Computed values

gray tin (Sn) by LAK => calculated band gap 0.00 eV [experimental value: band gap = 0.0 eV (α, 300 K)]
Si$_2$C$_3$ (Imm2, no. 44) by r²SCAN+rVV10 => lattice parameter along the a axis 2.740 Å, cell parameter along the b axis 2.741 Å, unit cell dimension c 27.64 Å, ρ$_{calc}$ 2.950 g/cm3, mean nearest-neighbour (NN) spacing 1.781 Å
Ti$_4$HfSiN$_2$ (P$\bar{6}$m2, no. 187) by DFT-LDA => mean atomic volume 12.9 Å³ per atom
C$_8$H$_5$ClN$_4$ (P$\bar{1}$, no. 2) by r²SCAN+D3(BJ) => lattice parameter along the a axis 3.690 Å, cell parameter along the b axis 9.887 Å, unit cell dimension c 11.26 Å, ρ$_{calc}$ 1.612 g/cm3, mean nearest-neighbour (NN) spacing 1.218 Å, min. C–1NN distance 1.081 Å [experimental value: a = 3.755, b = 10.098, c = 11.314 Å (187 K, X-ray diffraction, on the paper's own axes)]
Xe (Fm-3m) by DFT-LDA => B$_0$ 6 GPa [experimental value: Xe (solid, Fm-3m): bulk modulus = 3.61 GPa]
potassium barium arsenide (KBaAs) (F$\bar{4}$3m, no. 216), at the lattice parameters of KBaSb by SOGGA => Voigt–Reuss–Hill shear modulus 8.19 GPa, VRH-averaged elastic modulus E 19.89 GPa, second-order elastic constant C$_{11}$ 32.16 GPa, second-order elastic constant C$_{12}$ 1.37 GPa, second-order elastic constant C$_{44}$ 5.21 GPa
iron bismuth oxide (FeBiO) (R$\bar{3}$m, no. 166) by GGA-PBEsol (remark: doubtful: it relaxed to a cell whose proportions differ from the given one's by over 8%) => net magnetization 1.22 μ_B/atom
Li-Cd-Tl compound Li$_2$CdTl (F$\bar{4}$3m, no. 216) by r²SCAN => lowest Γ-point phonon frequency excluding acoustic modes (imaginary reported as negative) 106.5 1/cm
HfZrSi$_2$C$_4$ (P3m1, no. 156), +4.5% isotropic strain within the (0001) plane by HLE17 => threshold energy for strong absorption (10 per micrometer) 1.649 eV, R(589 nm) 31.31 %, refractive index n (λ = 589 nm) 3.174, 589 nm extinction coefficient 1.030, refractive index n (λ = 193 nm) 2.000, 193 nm extinction coefficient 2.222
CuIF6 (R-3) by PET-MAD-S 1.6 (machine-learned potential) => mean atomic volume 17.2 Å³ per atom
BBr4Na (Cmcm, orthorhombic) by GGA-PBEsol => electron band mass 0.39 m₀
ErOH (F$\bar{4}$3m, no. 216) by r²SCAN => maximum site-projected spin moment 2.885 Bohr magnetons